DFT results

According to LDA, SnGeS4 (space group #65) (remark: without LO-TO splitting) has a highest phonon wavenumber at q = 0 (without LO–TO splitting) of 370 cm-1. At the r2SCAN level, ZrMn2O6 (space group #162) (7.5 GPa) (remark: not the ground state; without LO-TO splitting) shows a highest phonon wavenumber at q = 0 (without LO–TO splitting) of 800 cm-1. According to PBEsol, Na2ZnSnCl6 (space group #146) (at the lattice parameters of Na2CdSnCl6) (remark: without LO-TO splitting) has a highest phonon wavenumber at q = 0 (without LO–TO splitting) of 247 cm-1. In experiments on unstrained BiFeO3 (R3c), the highest zone-centre phonon is 598.84 cm⁻¹ (E mode, highest Raman-active mode). According to PBEsol, rhombohedral BiFeO3 (space group R3c) (-1.5% uniaxial strain along [0001], other dimensions held) (remark: without LO-TO splitting) has a highest phonon wavenumber at q = 0 (without LO–TO splitting) of 569 cm-1. According to r2SCAN, Th2NAsO (space group #156) (+1% equibiaxial strain in (0001)) (remark: without LO-TO splitting) has a highest phonon wavenumber at q = 0 (without LO–TO splitting) of 493 cm-1. At the PBEsol level, SrTiPt2Ga (space group #119) (under biaxial strain of -1.5% in the (001) plane, other dimensions fixed) (remark: without LO-TO splitting) shows a highest phonon wavenumber at q = 0 (without LO–TO splitting) of 259 cm-1. According to PBEsol, BaSr3Co2Pd2N2 (space group #69) (+1% equibiaxial strain in (010)) (remark: without LO-TO splitting) has a highest phonon wavenumber at q = 0 (without LO–TO splitting) of 817 cm-1. At the PBEsol level, stannite-type Cu2CdGeTe4 (uniaxial [001] strain of +0.8%) (remark: without LO-TO splitting) shows a highest phonon wavenumber at q = 0 (without LO–TO splitting) of 220 cm-1. According to HSE06, YGaOSe2 (space group P4/nmm) (remark: without LO-TO splitting) has a highest phonon wavenumber at q = 0 (without LO–TO splitting) of 514 cm-1. According to LDA, Nb2VMn (space group #225) (remark: without LO-TO splitting) has a highest phonon wavenumber at q = 0 (without LO–TO splitting) of 278 cm-1. At the MACE-MPA-0 (machine-learned potential) level, In4Al2NP5 (space group #6) (remark: without LO-TO splitting) shows a highest phonon wavenumber at q = 0 (without LO–TO splitting) of 452 cm-1. At the r2SCAN level, ZnAgGaTe3 (space group #8) (remark: without LO-TO splitting) shows a highest phonon wavenumber at q = 0 (without LO–TO splitting) of 217 cm-1. According to SOGGA, YFe2Ga2C (space group #123) (under biaxial strain of +3% in the (001) plane, other dimensions fixed) (remark: without LO-TO splitting) has a highest phonon wavenumber at q = 0 (without LO–TO splitting) of 460 cm-1. At the PET-OMAD-S (machine-learned potential) level, MgAu2Al (space group Cm) (remark: without LO-TO splitting) shows a highest phonon wavenumber at q = 0 (without LO–TO splitting) of 310 cm-1. As measured, unstrained InP (zinc blende (B3), F-43m) has a highest zone-centre phonon of 306.9 cm⁻¹ (confocal micro-Raman). According to vdW-DF-C09, rock-salt indium phosphide (under biaxial strain of +1% in the (110) plane, other dimensions fixed) (remark: without LO-TO splitting) has a highest phonon wavenumber at q = 0 (without LO–TO splitting) of 165 cm-1. According to r2SCAN, Ca2TeCl2 (space group #164) (remark: without LO-TO splitting) has a highest phonon wavenumber at q = 0 (without LO–TO splitting) of 232 cm-1.